## Ca4TeSF4 (Cmmm), +2.4% uniaxial strain along [010], other dimensions held
HSE06 hybrid DFT results
calculated band gap: 3.21 eV

## orthorhombic YAu4Ga (Cmmm), fixed YCu4Ga cell
HSE06 hybrid DFT results
calculated band gap: 0.00 eV

## tetragonal MgCdS2 (P4/mmm)
r2SCAN0 results
calculated band gap: 2.26 eV

## trigonal Sr2LaFe3O9 (P-3m1), +1% biaxial strain parallel to (0001), zero out-of-plane strain
GGA-PBEsol results
calculated band gap: 0.00 eV

## cubic Cu3AsS4 (P-43m), -2.4% (001) biaxial strain
HSE06 hybrid DFT results
calculated band gap: 0.00 eV
experimental value: unstrained Cu3AsS4 (Pmn21): band gap 1.24 eV

## Hf2PdSi2 (P4/mbm)
DFT-LDA results
calculated band gap: 0.00 eV

## KCdCl2Br (P4/mmm)
GW (G0W0 from HSE06) results
calculated band gap: 3.89 eV

## orthorhombic Ag2AsOF5 (Imm2), -2% (001) biaxial strain
HSE06 hybrid DFT results
calculated band gap: 3.31 eV

## orthorhombic In3NAs2 (Imm2)
DFT-LDA results
calculated band gap: 0.00 eV

## tetragonal Rh3Ni3Ru2Al8 (P4/mmm), P4/mmm chemical order, 83% hetero-pairs
HSE06 hybrid DFT results
calculated band gap: 0.00 eV

## tetragonal Sn4Se5 (I4/m), [100], [001] shear strain component = +3%
HSE06 hybrid DFT results
calculated band gap: 0.00 eV

## monoclinic Co3PdTe8 (C2/m), [010] axis strained uniaxially by +0.8%
WC results
calculated band gap: 0.00 eV

## tetragonal Hf3Te2 (I4/mmm), +2.4% (001) biaxial strain
HSE12 results
calculated band gap: 0.00 eV

## BiSe2 (Ibam)
HSE06 hybrid DFT results
calculated band gap: 0.00 eV

## monoclinic Sc2Au2Zn3 (C2/m)
r2SCAN meta-GGA results
calculated band gap: 0.00 eV

## cubic CsPbBr3 (Pm-3m), [001] axis strained uniaxially by -1.5%
r2SCAN meta-GGA results
calculated band gap: 1.95 eV

## rhombohedral BeCd3Te3S (R3m)
HSE06 hybrid DFT results
calculated band gap: 1.83 eV

## β-Al2TiO5 (Cmcm), +2% uniaxial strain along [001]
DD-r2SCANH results
calculated band gap: 5.75 eV

## La2AgSi (Fm-3m)
optB86b-vdW results
calculated band gap: 0.00 eV

## SC16 GaAs, ε = +2% along [110], all other strain components zero
HSE06 hybrid DFT results
calculated band gap: 0.00 eV
experimental value: unstrained GaAs (F-43m): band gap 1.35 eV (direct)

## orthorhombic Cs2Li2ZrSe4 (C222)
DFT-LDA results
calculated band gap: 2.26 eV

## monoclinic B6P5As (Cm)
HSE06 hybrid DFT results
calculated band gap: 1.87 eV

## YNiGe2 (Cmcm)
SG4 results
calculated band gap: 0.00 eV

## tetragonal Mn2Hf2CSi2 (I4/mmm), treated as non-magnetic
HISS results
calculated band gap: 0.00 eV